Computed values

* trigonal In3Al3NP5 (P3m1), under an applied pressure of 1.5 GPa: GGA-PBEsol atomic volume 21 Å3/atom
* zinc-blende copper(II) oxide: HSE06 atomic volume 11 Å3/atom [experiment: CuO (C2/c): volume 10.13 Å³/atom (diffraction)]
* trigonal Hf3Ta2NbC6 (P-3m1): rSCAN atomic volume 12 Å3/atom
* triclinic RbGaBr6 (P1): LDA atomic volume 34 Å3/atom
* orthorhombic SrPtGaSn2 (Fmm2): HSE06 atomic volume 24 Å3/atom
* PdGaTe4 (P-1): GGA-PBEsol atomic volume 25 Å3/atom
* monoclinic SnGe6C (Cm): HISS atomic volume 20 Å3/atom
* tetragonal ordered Sc0.5In0.5N (P-4m2): AM05 atomic volume 15 Å3/atom
* hexagonal AgCuAl2O4 (P-6m2), +1% (0001) biaxial strain: GGA-PBEsol atomic volume 11 Å3/atom
* tetragonal V2Ir3Mg (P4/mmm): LAK atomic volume 14 Å3/atom
* trigonal ordered Cd0.5Hg0.5S0.875Se0.125 (P3m1): GGA-PBEsol atomic volume 25 Å3/atom
* monoclinic CdIn2GeSbAs3 (Cm), +0.75% [010] uniaxial strain: SevenNet-l3i5 (machine-learned potential) atomic volume 30 Å3/atom
* magnetite (ferrosoferric oxide) (Fd-3m), under an applied pressure of 20 GPa: GGA-PBEsol (remark: doubtful: the run may have ended in a false, metastable or unconverged electronic or spin state) atomic volume 9 Å3/atom [experiment: Fe3O4 (Fd-3m) at ambient pressure: volume 10.56 Å³/atom (diffraction)]
* hexagonal NbRu3Co2 (P-6m2): GGA-PBEsol atomic volume 13 Å3/atom
* tetragonal KInTe2 (I4/mcm): r²SCAN atomic volume 35 Å3/atom [experiment: volume 33.53 Å³/atom (diffraction)]
* Ga3BP3Sb (Amm2): PET-OMat-S (machine-learned potential) atomic volume 20 Å3/atom
* YInCu (I4mm): r²SCAN atomic volume 21 Å3/atom
* tetragonal LuNi2Si2 (I4/mmm), +2% [100] uniaxial strain: GGA-PBEsol atomic volume 14 Å3/atom
* rhombohedral W4Rh (R-3m): GGA-PBEsol atomic volume 15 Å3/atom
* monoclinic CuCoS2 (P2_1/m): r2SCANh atomic volume 16 Å3/atom
* IrRu3 (P63/mmc): HISS atomic volume 13 Å3/atom
* monoclinic vanadium tetrafluoride (VF4) (P2_1/c): r2SCAN+rVV10 atomic volume 12 Å3/atom [experiment: volume 12.83 Å³/atom (diffraction)]
* rhombohedral Bi4Se2S (R-3m): rVV10 atomic volume 31 Å3/atom
* triclinic RuSn4P4 (P1): MACE-MPA-0 (machine-learned potential) atomic volume 22 Å3/atom